DFT results

tetragonal LuOsSi<sub>3</sub> (space group I4mm, tetragonal) / DFT-HSE06 (remark: without LO-TO splitting) / top zone-centre optical mode: 448 cm^-1
MoSi2-type Ti<sub>2</sub>Pd / DFT-HSE06 / formation energy per atom: -0.52 eV per atom
hexagonal zinc selenide (ZnSe) (space group P6<sub>3</sub>/mmc, hexagonal) / RPA@r²SCAN / E − E<sub>ZB</sub>: 307.8 meV atom⁻¹
monoclinic CdPb<sub>3</sub>Sn<sub>2</sub>S<sub>6</sub> (space group Pm, monoclinic), 1.5 GPa / DFT-PBEsol / longest Sn bond length in the first coordination shell: 3.039 angstrom / ΔV/V<sub>0</sub>: -2.679 %
tetragonal Pt<sub>2</sub>CuIn (space group I4/mmm, tetragonal) / PET-OMat-S (machine-learned potential) / incompressibility: 168 GPa
orthorhombic CoAg<sub>5</sub> (space group Cmmm, orthorhombic) / DFT-PBEsol (remark: not the ground state) / formation energy per atom: 0.25 eV per atom
monoclinic Ba<sub>2</sub>La<sub>2</sub>O<sub>2</sub>Se<sub>2</sub>S (space group C2/m, monoclinic) / DFT-r2SCAN / calculated energy gap: 2.29 eV
HgO (space group P3221), +2.4% uniaxial strain along [0001] / HSE06+D3 / strain energy per atom: 1.477 meV atom⁻¹ / uniaxial normal stress (compression negative): 1.302 GPa
cubic Si<sub>3</sub>P<sub>4</sub> (space group Fd-3m, cubic) / DFT (LDA) / mean atomic volume: 16.6 A^3/atom
orthorhombic ordered Hf<sub>3</sub>Te<sub>0.5</sub>Se<sub>1.5</sub> (space group Amm2, orthorhombic) / HSE12 / DOS near E<sub>F</sub> (about ±0.2 eV): 0.140 states/eV per atom
rhombohedral Y<sub>2</sub>VPt<sub>3</sub> (space group R-3m, rhombohedral) / HSE12s / mean atomic volume: 18.8 A^3/atom
rhombohedral Li<sub>4</sub>BaSb<sub>2</sub> (space group R-3m, rhombohedral) / SevenNet-0+D3(BJ) (machine-learned potential) / wavenumber of the lowest-lying optical phonon at the Brillouin zone centre (negative if imaginary): 52.55 cm^-1
ZrGeO4 (space group C2221) / DFT-PBEsol / formation energy per atom: -2.47 eV per atom
tetragonal ordered Hf<sub>0.5</sub>Zr<sub>0.5</sub>TiAs (space group I4mm, tetragonal), 10 GPa / DFT-PBEsol / mean atomic volume: 16.0 A^3/atom
tetragonal SrGaN (space group P4/nmm, tetragonal), -3% axial strain along [100] at fixed cross-section / DFT-r2SCAN / wavenumber of the lowest-lying optical phonon at the Brillouin zone centre (negative if imaginary): 60.58 cm^-1
GaAl3N4 (space group P3m1) / CHGNet 0.3.0 (machine-learned potential) / mean atomic volume: 10.9 A^3/atom
MgTe (space group R3m) / mBEEF / mean atomic volume: 33.7 A^3/atom; vs experiment: MgTe (P63mc): volume 33.00 Å³/atom (diffraction)
Cu2HgGeS2Se2 (space group Fmm2), on the lattice of Cu2HgSnS2Se2 / DFT-r2SCAN (remark: doubtful: the gap is so narrow that the bands may be crossed or inverted) / calculated direct band gap: 0.082 eV
EuAgTeF (space group P4/nmm), on the lattice of EuAgSeF / BEEF-vdW / magnetic moment per atom: 1.75 Bohr magnetons per atom
rhombohedral barium sulfide (BaS) (space group R3m, rhombohedral), lattice parameters set to SrS values / GW (G0W0 from r²SCAN) / calculated direct band gap: 3.644 eV; vs experiment: unstrained BaS (NaCl type, Fm-3m): smallest direct gap 3.94 eV (single crystal, 2 K, direct gap at X point)
tetragonal Co<sub>3</sub>RhSi<sub>8</sub> (space group P422, tetragonal) / vdW-DF3-opt1 / mean atomic volume: 12.6 A^3/atom
tetragonal Ta<sub>4</sub>Nb<sub>3</sub>W (space group P4/mmm, tetragonal) / DFT-PBEsol / incompressibility: 210 GPa
tetragonal Rb<sub>3</sub>TlCl<sub>4</sub> (space group I4/mmm, tetragonal) / DFT-PBEsol (remark: without LO-TO splitting) / top zone-centre optical mode: 129 cm^-1
hexagonal BaIn<sub>2</sub> (space group P6<sub>3</sub>/mmc, hexagonal) / DFT-HSE06 / Voigt–Reuss–Hill shear modulus: 26.85 GPa / VRH Young's modulus: 63.25 GPa / elastic stiffness c11: 72.01 GPa / elastic stiffness c12: 26.06 GPa / elastic stiffness c13: 16.26 GPa / elastic stiffness c33: 44.59 GPa
orthorhombic ordered Sn<sub>0.5</sub>Ge<sub>0.25</sub>Si<sub>0.25</sub> (space group Fmm2, orthorhombic), -1.5% biaxial strain parallel to (100), zero out-of-plane strain / GFN1-xTB (tight binding) (remark: doubtful: it relaxed to a cell whose proportions differ from the given one's by over 8%) / strain energy per atom: 4.254 meV atom⁻¹ / mean biaxial stress (tension positive): -1.696 GPa
tetragonal Nb<sub>3</sub>Ru<sub>4</sub>Ir (space group I4/mmm, tetragonal) / DFT-HSE06 / calculated energy gap: 0.00 eV
tetragonal Ta<sub>3</sub>Ti<sub>3</sub>N<sub>4</sub> (space group P4mm, tetragonal) / DFT-r2SCAN / DOS near E<sub>F</sub> (about ±0.2 eV): 0.465 states/eV per atom
orthorhombic magnesium peroxide (MgO<sub>2</sub>) (space group Pnnm, orthorhombic) / DFT-r2SCAN / calculated density: 3.253 g/cm3 / nearest-neighbor distance averaged over all atoms: 1.676 angstrom / a: 3.819 angstrom / lattice constant b: 4.829 angstrom / unit-cell edge length c: 3.117 angstrom / average Mg-site bond length (8 nearest neighbors): 2.287 angstrom; vs experiment: MgO2 (Pa-3): density 3.3 g/cm³
triclinic CsZnInBr<sub>5</sub>Cl (space group P1, triclinic) / PET-OMAD-S (machine-learned potential) / shear sound speed (polycrystalline): 1.215 km/s / Debye temperature derived from elastic moduli: 123.8 K
Ca2InSbO6 (space group C2/m), +1.6% biaxial strain in the (100) plane / MACE-MPA-0 (machine-learned potential) / strain energy per atom: 5.484 meV atom⁻¹ / mean biaxial stress (tension positive): 4.105 GPa
Cr3VCN (space group Imm2) / MACE-MPA-0 (machine-learned potential) / mean atomic volume: 10.1 A^3/atom
CaYPd4In2 (space group P-6m2) / SCAN / DOS near E<sub>F</sub> (about ±0.2 eV): 0.494 states/eV per atom